SevenNet-l3i5 (machine-learned potential) predicts that Hf2N4TiZr [I-4m2] has a heat of formation of -1.75 eV atom⁻¹.

PBEsol predicts that 1T-NbTe2 [P-3m1] (on the lattice of PdTe2) has a mean density of states in a window of roughly ±0.2 eV centred on EF of 1.319 states/eV per atom and a Fermi velocity averaged over the Fermi surface of 2.646 10⁵ m/s.

PBEsol predicts that fluorite-type platinum dialuminide (+2.4% equibiaxial strain in (110), other strain components zero) has a total EPC strength λ of 0.422 and an electronic mean free path at T = 300 K of 12.61 nm.

PBE predicts that AuIn2 [Fm-3m] has a heat of formation of -0.18 eV atom⁻¹. Measurements on it find a formation enthalpy of -18 kcal/mol (298.15 K).

PBEsol predicts that matlockite-type BaFCl [P4/nmm] (at 6 GPa) has a bulk modulus K of 76 GPa. Measurements on BaFCl (P4/nmm) find a bulk modulus of 45 GPa (powder, high-pressure X-ray diffraction).

optB88-vdW gives Al3InP4 [P-43m] (using the InAl3As4 cell parameters) a computed VBM–CBM gap of 1.50 eV.

PBEsol gives C2Hf2NZr [P-3m1] a mean density of states in a window of roughly ±0.2 eV centred on EF of 0.166 states/eV per atom, a Hill shear modulus of 192.4 GPa, a Young's modulus E in the Hill approximation of 460.5 GPa, an elastic stiffness constant C11 of 507.4 GPa, an elastic stiffness constant C12 of 124.6 GPa and an elastic stiffness constant C13 of 131.2 GPa.

PBEsol predicts that rock-salt hafnium(III) nitride (under biaxial strain of -3.6% in the (110) plane) has a total EPC strength λ of 0.669 and an electronic mean free path at T = 300 K of 7.168 nm.